Q: What does r²SCAN+D3(BJ) give for P substituting for Se (next to 2 Hf and 1 V) in Hf2ZrV2Se10 (C2/m) (10% P)?
A: The lattice parameter along the a axis is 13.65 Å, the lattice constant b is 3.607 Å, the c-axis length is 13.87 Å, the average distance from the dopant site to its 3 nearest neighbors is 2.467 Å and the relative variation of the volume per atom is -2.411 %.

Q: What does DFT-r2SCAN give for a vanadium-on-Hf substitution (next to 10 Hf and 2 Si) in Hf₈Si (I4/mmm, #139) (site fraction 1/24)?
A: The lattice parameter along the a axis is 9.320 Å, the c-axis length is 4.272 Å, the average distance from the dopant site to its 12 nearest neighbors is 3.026 Å and the relative variation of the volume per atom is -1.400 %.

Task: estimate the DFT-r2SCAN result for In₄Zn₃La₂Mg (P-4m2, #115).
Answer: lattice parameter along the a axis 4.525 Å and c-axis length 11.54 Å

Task: estimate the DFT-PBEsol result for a (10-10) film of MgZn2O3 (about 10 Å thick ({211} on the underlying cubic axes)).
Answer: lattice parameter along the a axis 3.012 Å, lattice constant b 7.343 Å, mean distance to the closest neighbouring atom 1.974 Å and geometric thickness (center to center of the outermost atoms) 9.328 Å

Task: estimate the DFT-PBEsol result for a Sr-on-Ba substitution in SnPd₂BaSb (P-1, #2) (site fraction 1/6).
Answer: lattice parameter along the a axis 4.653 Å, lattice constant b 4.653 Å, c-axis length 10.81 Å, average distance from the dopant site to its 18 nearest neighbors 3.601 Å and relative variation of the volume per atom -0.708 %

Q: What does DFT-r2SCAN give for TiTe₄ (P4/mcc, #124)?
A: The lattice parameter along the a axis is 6.526 Å, the c-axis length is 7.109 Å, the crystal density is 6.123 g/cm³, the mean distance to the closest neighbouring atom is 2.893 Å and the smallest interatomic separation is 2.893 Å.

Task: estimate the DFT-PBEsol result for a Fe-on-In substitution (site 2 of 2) in indium antimonide-IV (Cmcm, #63) (site fraction 1/12).
Answer: lattice parameter along the a axis 5.964 Å, lattice constant b 6.182 Å, c-axis length 17.23 Å, average distance from the dopant site to its 8 nearest neighbors 3.055 Å and relative variation of the volume per atom -2.814 %

Task: estimate the DFT-r2SCAN result for Hf6ZrCN6 (R3m).
Answer: lattice parameter along the a axis 3.217 Å and c-axis length 55.24 Å

Q: What does DFT-r2SCAN give for a Ga-on-Co substitution (next to 12 Co) in AlCo₇ (Fm-3m, #225) (site fraction 1/28)?
A: The lattice parameter along the a axis is 7.106 Å, the average distance from the dopant site to its 12 nearest neighbors is 2.541 Å and the relative variation of the volume per atom is 0.953 %.

Task: estimate the DFT-HSE06 result for a P-on-O substitution (next to 1 Cd and 3 Zn) in Zn₄CdO₅ (I-4, #82) (site fraction 1/15).
Answer: lattice parameter along the a axis 7.476 Å, c-axis length 4.705 Å, average distance from the dopant site to its 4 nearest neighbors 2.350 Å and relative variation of the volume per atom 3.606 %

Task: estimate the DFT-r2SCAN result for a Sn-on-Al substitution (site 4 of 6) in Al₃GaAs₄ (R3m, #160) (site fraction 1/18).
Answer: lattice parameter along the a axis 4.034 Å, c-axis length 78.79 Å, average distance from the dopant site to its 4 nearest neighbors 2.662 Å and relative variation of the volume per atom 1.257 %

Task: estimate the DFT-r2SCAN result for AlZn₂Sr₄Si₅ (P-6m2, #187).
Answer: lattice parameter along the a axis 4.218 Å and c-axis length 18.66 Å

Q: What does DFT-r2SCAN give for Sn₇Ge₆Si₃ (Pm, #6)?
A: The lattice parameter along the a axis is 5.951 Å, the lattice constant b is 4.250 Å and the c-axis length is 17.21 Å.

Task: estimate the r²SCAN+D3(BJ) result for WNb₂TaS₈ (Imm2, #44).
Answer: lattice parameter along the a axis 3.291 Å, lattice constant b 24.48 Å and c-axis length 5.701 Å

Q: What does DFT-r2SCAN give for Ag substituting for Ti (3-fold site) in TiO (P-62m) (1 in 18)?
A: The lattice parameter along the a axis is 5.016 Å, the c-axis length is 2.865 Å, the average distance from the dopant site to its 3 nearest neighbors is 2.230 Å and the relative variation of the volume per atom is 1.435 %.

Task: estimate the DFT-r2SCAN result for a P-on-O substitution (next to 1 Cd and 3 Zn) in ZnCdMg₂O₄ (P3m1, #156) (site fraction 1/16).
Answer: lattice parameter along the a axis 3.349 Å, c-axis length 10.95 Å, average distance from the dopant site to its 4 nearest neighbors 2.311 Å and relative variation of the volume per atom 3.285 %

Task: estimate the DFT-r2SCAN result for Al₃Ga₂As₂Sb₃ (R3m, #160).
Answer: lattice parameter along the a axis 4.225 Å and c-axis length 51.73 Å

Q: What does DFT-PBEsol give for TiErSi (P4/nmm, #129)?
A: The lattice parameter along the a axis is 3.982 Å, the c-axis length is 7.529 Å, the crystal density is 6.765 g/cm³, the mean distance to the closest neighbouring atom is 2.751 Å and the smallest interatomic separation is 2.662 Å.
In the lab, it shows a = 4.003 Å (powder X-ray diffraction).

Q: What does DFT-r2SCAN give for Al₆GaP₇ (R3, #146)?
A: The lattice parameter along the a axis is 10.23 Å and the c-axis length is 9.474 Å.

Q: What does DFT-PBEsol give for NiPdCo (P3m1, #156)?
A: The lattice parameter along the a axis is 2.593 Å and the c-axis length is 24.77 Å.

Q: What does HSE06+D3 give for Sn₂TeS₆ (P-31m, #162)?
A: The lattice parameter along the a axis is 6.399 Å, the c-axis length is 6.101 Å, the crystal density is 4.279 g/cm³, the mean distance to the closest neighbouring atom is 2.571 Å and the average interlayer spacing is 6.101 Å.

Task: estimate the r²SCAN+rVV10 result for a Nb-on-Pt substitution (site 1 of 2) in Pt₂SnTiS₈ (P2/m, #10) (site fraction 1/4).
Answer: lattice parameter along the a axis 6.173 Å, lattice constant b 3.507 Å, c-axis length 11.32 Å, average distance from the dopant site to its 6 nearest neighbors 2.504 Å and relative variation of the volume per atom 2.088 %

Task: estimate the DFT-r2SCAN result for an In-on-Ga substitution (site 4 of 6) in AlGa₃N₃As (Pm, #6) (site fraction 1/12).
Answer: lattice parameter along the a axis 8.103 Å, lattice constant b 3.359 Å, c-axis length 8.082 Å, average distance from the dopant site to its 4 nearest neighbors 2.231 Å and relative variation of the volume per atom 1.726 %

Q: What does r²SCAN+D3(BJ) give for a Ga-on-In substitution (site 1 of 2) in In₃Te₄ (R-3m, #166) (site fraction 1/12)?
A: The lattice parameter along the a axis is 4.264 Å, the c-axis length is 40.80 Å, the average distance from the dopant site to its 6 nearest neighbors is 2.958 Å and the relative variation of the volume per atom is -1.089 %.

Task: estimate the DFT-PBEsol result for a Cd-on-Tl substitution in TlGeVCl₆ (P312, #149) (Cd doping level: 16.7%).
Answer: lattice parameter along the a axis 6.561 Å, c-axis length 6.385 Å, average distance from the dopant site to its 6 nearest neighbors 2.741 Å and relative variation of the volume per atom -4.563 %

Q: What does DFT-r2SCAN give for Sn₂AuPd₈ (Immm, #71)?
A: The lattice parameter along the a axis is 4.167 Å, the lattice constant b is 7.261 Å, the c-axis length is 12.06 Å, the crystal density is 11.70 g/cm³, the mean distance to the closest neighbouring atom is 2.713 Å and the smallest interatomic separation is 2.687 Å.

Q: What does DFT-r2SCAN give for MoTa₂ (P4/nmm, #129)?
A: The lattice parameter along the a axis is 3.231 Å and the c-axis length is 9.889 Å.

Task: estimate the DFT-PBEsol result for wurtzite manganese telluride (remark: not the ground state).
Answer: lattice parameter along the a axis 4.442 Å, c-axis length 7.233 Å, crystal density 4.904 g/cm³, mean distance to the closest neighbouring atom 2.716 Å and smallest interatomic separation 2.716 Å
As measured, it has a = 4.48, c = 7.32 Å (wurtzite, 298 K). As measured, MnTe (hexagonal, P63/mmc) has a density of 6 g/cm³ (298 K).

Task: estimate the DFT-r2SCAN result for a Cd-on-Bi substitution (site 2 of 2) in InBi₂ScO₆ (R3, #146) (site fraction 1/8).
Answer: lattice parameter along the a axis 5.756 Å, c-axis length 14.47 Å, average distance from the dopant site to its 6 nearest neighbors 2.405 Å and relative variation of the volume per atom -2.134 %

Task: estimate the DFT-r2SCAN result for an I-on-S substitution (4-fold site) in chalcostibite copper antimony disulfide (Pnma, #62) (I doping level: 12.5%).
Answer: lattice parameter along the a axis 6.233 Å, lattice constant b 3.766 Å, c-axis length 15.38 Å, average distance from the dopant site to its 2 nearest neighbors 2.642 Å and relative variation of the volume per atom 7.411 %

Task: estimate the DFT-r2SCAN result for SnRh₃ (I4/mmm, #139).
Answer: lattice parameter along the a axis 3.994 Å, c-axis length 7.604 Å, crystal density 11.70 g/cm³, mean distance to the closest neighbouring atom 2.757 Å and smallest interatomic separation 2.757 Å

Task: estimate the DFT-r2SCAN result for Al₃Ga₂In₃As₈ (Cm, #8).
Answer: lattice parameter along the a axis 7.142 Å, lattice constant b 4.124 Å and c-axis length 27.14 Å